Computed values

Zr3TaN (Pm-3m, cubic) by SevenNet-0 (machine-learned potential) → atomic volume 18.8 Å³/atom
SiGe2 (Pnnm, orthorhombic) by GGA-PBEsol → atomic volume 17.8 Å³/atom
CdHg4S5 (Imm2, orthorhombic) by GGA-PBEsol → atomic volume 25.2 Å³/atom
LaPdCuZn (R3m, rhombohedral), -2.4% biaxial strain in the (11-20) plane by r²SCAN → atomic volume 19.5 Å³/atom
AgCuHgSiTe4 (I-4, tetragonal) by r²SCAN → atomic volume 29.7 Å³/atom
MoRu (P-6m2) by r2SCAN+SOC → atomic volume 14.5 Å³/atom
Mn2OSe (I-42d, tetragonal) by HSE (remark: not the ground state) → atomic volume 18.8 Å³/atom
PtNiSi2 (P4mm) by r²SCAN → atomic volume 13.0 Å³/atom
LaIrAl3 (I4mm, tetragonal) by LDA → atomic volume 19.5 Å³/atom
MgSc2HfO6 (R3) by GGA-PBEsol → atomic volume 11.5 Å³/atom
ZnCdSSe (Cm, monoclinic) by r²SCAN → atomic volume 24.0 Å³/atom
tetragonal SiS2 (I-42d), -0.8% biaxial strain in the (100) plane by r²SCAN → atomic volume 22.0 Å³/atom [experiment: unstrained SiS2 (I-42d): volume = 21.34 Å³/atom (diffraction)]